Calculated properties

Task: estimate the HSE06, on the structure from r2SCAN+U result for monoclinic Gd2MoO6.
Answer: electronic permittivity 4.22

Q: What does DFT (r2SCAN) give for GeIr2Mg2 in Immm, orthorhombic?
A: The formation energy is -0.47 eV per atom.

Task: estimate the r2SCAN+U, with HSE06's ε∞ result for Li4Ni3O16P4Sn in Pm, monoclinic.
Answer: static dielectric constant 9.7

Task: estimate the Boltzmann equation in r2SCAN result for Cu6Fe2Ge3S12Zn in I-4, tetragonal.
Answer: mean width of the phonons, as a share of their frequency, at 300 K by the Boltzmann equation in r2SCAN 2.84 %

Q: What does r2SCAN+rVV10 give for Fe2C in Pnnm?
A: The bulk modulus is 241 GPa.

Q: What does r2SCAN+rVV10 give for Bi5InNa2 in I4/mmm, tetragonal?
A: The magnetic moment is 0.00 μB per atom.

Q: What does r2SCAN, with independent particles give for CoNiSi4 in R-3m, rhombohedral (gap: HSE06)?
A: The thickness for an optical density of 3 at 193 nm is 37 nm, the film's refractive index n at 193 nm is 2.30 and the film's extinction coefficient k at 193 nm is 2.79.

Task: estimate the r2SCAN+rVV10 result for ε-InSe in P-6m2, hexagonal.
Answer: volume 29.4 Å³ per atom

Task: estimate the DFT (r2SCAN) result for the (110) Cu3Pd4 surface in C2/m, monoclinic.
Answer: surface energy 1.58 J/m²

Q: What does Meep, on r2SCAN give for SbSc4Te3 in I4/mmm, tetragonal?
A: The wire-grid extinction ratio at 365 nm is 19.6 dB and the wire-grid transmittance at 365 nm is 69 %.

Q: What does DFT (r2SCAN) give for the (0001) surface of Co2Al in P-3m1?
A: The work function is 4.17 eV.

Task: estimate the DFT (r2SCAN) result for CdCu2SSnTe3 in Cm, monoclinic.
Answer: electron-phonon coupling λ with 0.05 holes per atom in r2SCAN 0.154, logarithmic mean energy of the phonons that couple with 0.05 holes per atom in r2SCAN 8.9 meV, superconducting temperature by anisotropic theory with 0.05 holes per atom in r2SCAN 0.0 K and superconducting temperature with 0.05 holes per atom in r2SCAN 0.0 K

Q: What does DFT (PBEsol) give for β-NaFeO2-type MgN2Si?
A: The static dielectric constant is 8.8.
As measured, it has a static permittivity of 10 (powder).

Task: estimate the hybrid DFT (HSE06) result for Ag2CdGeSe4 in I-4, tetragonal.
Answer: volume 26.7 Å³ per atom

Task: estimate the r2SCAN+rVV10 result for the (0001) Bi2O6Sr surface in P-31m, trigonal (remark: perhaps lowered by a distortion).
Answer: surface energy 1.61 J/m²

Q: What does r2SCAN+rVV10 give for InGaAsP in R3m?
A: The lattice thermal conductivity along a at 300 K by the Boltzmann equation in r2SCAN is 22.57 W/(m K), the lattice thermal conductivity along b at 300 K by the Boltzmann equation in r2SCAN is 22.57 W/(m K), the lattice thermal conductivity along c at 300 K by the Boltzmann equation in r2SCAN is 20.34 W/(m K), the free path beyond which half of the heat is carried at 300 K by the Boltzmann equation in r2SCAN is 238.6 nm, the mean lattice thermal conductivity with one isotope of each element at 300 K by the Boltzmann equation in r2SCAN is 22.01 W/(m K) and the share of the heat-carrying phonons' scattering that is by four-phonon collisions at 300 K by the Boltzmann equation in r2SCAN is 14.3 %.

Task: estimate the DFT (PBEsol) result for MgPd5Te in P4/mmm.
Answer: volume 16.6 Å³ per atom

Task: estimate the DFT (r2SCAN) result for B20 GeRu in P213, cubic.
Answer: lattice thermal conductivity in its best direction at 300 K by the Boltzmann equation in r2SCAN 8.95 W/(m K) and rise in the lattice thermal conductivity in r2SCAN at 300 K with one isotope of each element 4.2 %

Task: estimate the hybrid DFT (HSE06) result for O4SiZn2-II.
Answer: calculated least direct gap 4.81 eV
In experiments on O4SiZn2 (willemite, R-3), the band gap is 5.4 eV.

Q: What does DFT (r2SCAN) give for CdGaSbTe in R3m, rhombohedral?
A: The electronic permittivity by r2SCAN is 12.67.

Q: What does DFT (r2SCAN) give for CoFeGa in P-3m1, trigonal?
A: The density is 8.54 g/cm³, the energy above competing phases is 75 meV/atom, the cohesive energy is 4.21 eV/atom and the states at Fermi level is 0.44 per eV per atom.

Q: What does rev-vdW-DF2 give for AlGaN2 in P3m1, trigonal?
A: The volume is 11.1 Å³ per atom.

Task: estimate the optB86b-vdW result for Ge3Te4 in R-3m, rhombohedral.
Answer: magnetic moment 0.00 μB per atom

Q: What does DFT (PBEsol) give for SbTm3 in P42/n, tetragonal?
A: The volume is 27.1 Å³ per atom.
In experiments on it, the volume is 27.97 Å³/atom (273 K, diffraction).

Task: estimate the hybrid DFT (HSE06) result for HfS3 in P21/m.
Answer: assured density-of-states mass of the holes in HSE06 1.99 mₑ and mean hole mass within the layers in HSE06 0.621 mₑ

Q: What does hybrid DFT (HSE06) give for double perovskite Ba2MgWO6 in Fm-3m?
A: The formation energy is -2.79 eV per atom.

Task: estimate the DFT (r2SCAN) result for GeIr3La4 in Pmm2, orthorhombic.
Answer: density 10.11 g/cm³, energy above competing phases 53 meV/atom, cohesive energy 5.92 eV/atom and states at Fermi level 0.51 per eV per atom

Task: estimate the hybrid DFT (HSE06) result for CaNbO4 in P21/c, monoclinic.
Answer: magnetic moment 0.00 μB per atom

Task: estimate the r2SCAN, with independent particles result for RuAs in Pnma.
Answer: film's extinction coefficient k at 193 nm 2.73 and film's refractive index n at 193 nm 2.09

Q: What does DFT (r2SCAN) give for MgNSr in Cmcm, orthorhombic?
A: The density is 3.09 g/cm³, the energy above competing phases is 20 meV/atom, the cohesive energy is 3.48 eV/atom and the states at Fermi level is 0.29 per eV per atom.

Task: estimate the r2SCANh result for NaCaTiTaO6 in Pc.
Answer: calculated band gap 3.85 eV

Q: What does r2SCAN+rVV10 give for TlSbF6 in R-3m?
A: The formation energy is -2.49 eV per atom.